Crystal & Symmetry & Case & measured & Method & Remark & Result \\
\hline
Cs₂NaAlF₆ & No. 225 & H dopant on a F site (H(F)), site fraction 1/24 & - & DFT (LDA) & - & theoretical largest spacing between adjacent energy levels near the Fermi level 4.903 eV; theoretical energy separation between the highest filled and lowest empty states 4.903 eV \\
BaLa₂RuO₆ & No. 148 & Lu dopant on a La site (Lu(La)), site fraction 1/8 & - & DFT-HSE06 & doubtful & theoretical largest spacing between adjacent energy levels near the Fermi level 2.094 eV \\
Hg₂Zn₅Te₇ & No. 119 & neutral Zn vacancy (V(Zn)) (site 1 of 3), simulation box of 28 atoms & - & DFT-PBEsol & - & theoretical largest spacing between adjacent energy levels near the Fermi level 0.322 eV; theoretical energy separation between the highest filled and lowest empty states 0.000 eV \\
kesterite-type copper zinc tin sulfide & - & Ga dopant on a Cu site (Ga(Cu)) (site 1 of 2), site fraction 1/10 & - & DFT-HSE06 & doubtful & theoretical largest spacing between adjacent energy levels near the Fermi level 0.865 eV \\
Ag₂CdSnSSe₃ & No. 8 & Cr dopant on a Sn site (Cr(Sn)), site fraction 1/4 & - & DFT-HSE06 & - & theoretical largest spacing between adjacent energy levels near the Fermi level 0.808 eV; theoretical energy separation between the highest filled and lowest empty states 0.808 eV; net spin magnetisation per cell 2 μ_B; maximum spin magnetic moment on a single atom 2.643 μ_B \\
lanthanum yttrium oxide (LaYO₃) & No. 191 & N dopant on an O site (N(O)), site fraction 1/18 & - & DFT (LDA) & doubtful & theoretical largest spacing between adjacent energy levels near the Fermi level 0.544 eV \\
B₆P₃AsSb₂ & No. 8 & neutral As self-interstitial (Asᵢ), simulation box of 36 atoms & - & DFT-HSE06 & - & theoretical largest spacing between adjacent energy levels near the Fermi level 0.375 eV; theoretical energy separation between the highest filled and lowest empty states 0.000 eV \\
CdHgSeTe & P-4m2 & S substituting for Te (next to 4 Hg), 1 in 8 & - & DFT-HSE06 & - & theoretical largest spacing between adjacent energy levels near the Fermi level 0.508 eV; theoretical energy separation between the highest filled and lowest empty states 0.508 eV \\
Cs2HfBrI5 & I4mm & - & - & DFT-HSE06 & - & theoretical largest spacing between adjacent energy levels near the Fermi level 3.097 eV; theoretical energy separation between the highest filled and lowest empty states 3.097 eV \\
Ga₃AlP₃Sb & No. 160 & - & - & DFT-HSE06 & - & theoretical largest spacing between adjacent energy levels near the Fermi level 0.566 eV; theoretical energy separation between the highest filled and lowest empty states 0.566 eV \\
Mg2IrInO6 & R3 & Ru substituting for Ir, 1 in 4 & - & DFT-HSE06 & not the ground state & theoretical largest spacing between adjacent energy levels near the Fermi level 1.203 eV; theoretical energy separation between the highest filled and lowest empty states 1.203 eV; net spin magnetisation per cell 9 μ_B; maximum spin magnetic moment on a single atom 2.188 μ_B \\
Cd5S3Te2 & Cm & P substituting for S (site 3 of 3), 1 in 9 & CdS0.6Te0.4 (alloy): optical gap = 1.54 eV (film, direct allowed transition, Tauc plot) & DFT-HSE06 & - & theoretical largest spacing between adjacent energy levels near the Fermi level 1.316 eV; theoretical energy separation between the highest filled and lowest empty states 0.000 eV \\
SrYCuS3 & P21/m & - & - & DD-r2SCANH & - & theoretical largest spacing between adjacent energy levels near the Fermi level 2.104 eV; theoretical energy separation between the highest filled and lowest empty states 2.104 eV \\
Zn₂SeTe & No. 156 & Cl dopant on a Te site (Cl(Te)) (site 3 of 4), site fraction 1/12 & undoped ZnSe0.5Te0.5 (alloy, F-43m): band gap = 2.12 eV & DFT-HSE06 & - & theoretical largest spacing between adjacent energy levels near the Fermi level 1.502 eV; theoretical energy separation between the highest filled and lowest empty states 0.000 eV \\
HfTi₄S₁₀ & No. 164 & - & - & HSE06+D3(BJ) & - & theoretical largest spacing between adjacent energy levels near the Fermi level 0.822 eV; theoretical energy separation between the highest filled and lowest empty states 0.822 eV \\
potassium metaborate (KBO₂) & No. 167 & neutral B vacancy (V(B)), simulation box of 48 atoms & - & DFT-HSE06 & - & theoretical largest spacing between adjacent energy levels near the Fermi level 2.943 eV; theoretical energy separation between the highest filled and lowest empty states 2.943 eV; net spin magnetisation per cell 1 μ_B; maximum spin magnetic moment on a single atom 0.428 μ_B \\
K₂SCl₆ & No. 12 & - & - & DFT-HSE06 & - & theoretical largest spacing between adjacent energy levels near the Fermi level 2.725 eV; theoretical energy separation between the highest filled and lowest empty states 2.725 eV \\
thortveitite-type Sc2Ge2O7 & C2/m & Sn substituting for Ge, 1 in 6 & - & DD-r2SCANH & - & theoretical largest spacing between adjacent energy levels near the Fermi level 7.302 eV; theoretical energy separation between the highest filled and lowest empty states 7.302 eV \\
Ga2Al2P3Sb & C2 & - & - & sX-LDA & - & theoretical largest spacing between adjacent energy levels near the Fermi level 1.382 eV; theoretical energy separation between the highest filled and lowest empty states 1.382 eV \\
BaSO4 & Pnma & neutral S vacancy, 48-atom cell & - & OFR2 & - & theoretical largest spacing between adjacent energy levels near the Fermi level 2.916 eV; theoretical energy separation between the highest filled and lowest empty states 2.053 eV \\
SrB2PtO6 & R-3 & Ga substituting for B, 1 in 8 & - & DFT-r2SCAN & - & theoretical largest spacing between adjacent energy levels near the Fermi level 2.356 eV; theoretical energy separation between the highest filled and lowest empty states 2.356 eV \\
SnPSe₃ & No. 7 & Te dopant on a Se site (Te(Se)) (site 6 of 6), 8.33% Te doping & undoped SnPSe3 (Pc): band gap = 2.0 eV (77 K) & HSE12 & doubtful: the cells may differ in a second way, such as a distortion that only some of them made, so their differences needn't come from the stated change & theoretical largest spacing between adjacent energy levels near the Fermi level 1.852 eV; theoretical energy separation between the highest filled and lowest empty states 1.852 eV \\
BaScCuSe₃ & No. 63 & I dopant on a Se site (I(Se)) (4-fold site), site fraction 1/18 & - & DFT-HSE06 & - & theoretical largest spacing between adjacent energy levels near the Fermi level 1.517 eV; theoretical energy separation between the highest filled and lowest empty states 0.000 eV \\
P₂Se & No. 11 & I dopant on a Se site (I(Se)), site fraction 1/8 & - & HSE06+D3(BJ) & - & theoretical largest spacing between adjacent energy levels near the Fermi level 0.228 eV; theoretical energy separation between the highest filled and lowest empty states 0.000 eV \\
α-UH₂O₄ & - & Nb dopant on a U site (Nb(U)), site fraction 1/8 & - & DFT-HSE06 & - & theoretical largest spacing between adjacent energy levels near the Fermi level 2.749 eV; theoretical energy separation between the highest filled and lowest empty states 0.956 eV; net spin magnetisation per cell 1 μ_B; maximum spin magnetic moment on a single atom 0.462 μ_B \\
Ga8P3As3Sb2 & Amm2 & neutral Ga vacancy (next to 4 P), 32-atom cell & - & DFT-HSE06 & - & theoretical largest spacing between adjacent energy levels near the Fermi level 0.906 eV; theoretical energy separation between the highest filled and lowest empty states 0.000 eV \\
Zr₂TiGeO₈ & No. 82 & - & - & r2SCAN+D3(BJ) & - & theoretical largest spacing between adjacent energy levels near the Fermi level 3.665 eV; theoretical energy separation between the highest filled and lowest empty states 3.665 eV \\
Sn₃PtS₆Te₂ & No. 8 & - & - & DFT-HSE06 & - & theoretical largest spacing between adjacent energy levels near the Fermi level 0.525 eV; theoretical energy separation between the highest filled and lowest empty states 0.525 eV \\
CaInO₂Cl & No. 12 & - & - & DFT-HSE06 & - & theoretical largest spacing between adjacent energy levels near the Fermi level 4.366 eV; theoretical energy separation between the highest filled and lowest empty states 4.366 eV \\
stannite Cu₂CdSiTe₄ & - & - & - & PBE0 & - & theoretical largest spacing between adjacent energy levels near the Fermi level 1.951 eV; theoretical energy separation between the highest filled and lowest empty states 1.951 eV \\
CdAt₃ & No. 5 & Te dopant on an At site (Te(At)) (site 1 of 4), site fraction 1/24 & - & HISS & doubtful & theoretical largest spacing between adjacent energy levels near the Fermi level 1.554 eV \\
CsB₂TaO₆ & No. 31 & Nb dopant on a Ta site (Nb(Ta)), site fraction 1/4 & - & PBEsol0 & - & theoretical largest spacing between adjacent energy levels near the Fermi level 5.552 eV; theoretical energy separation between the highest filled and lowest empty states 5.552 eV \\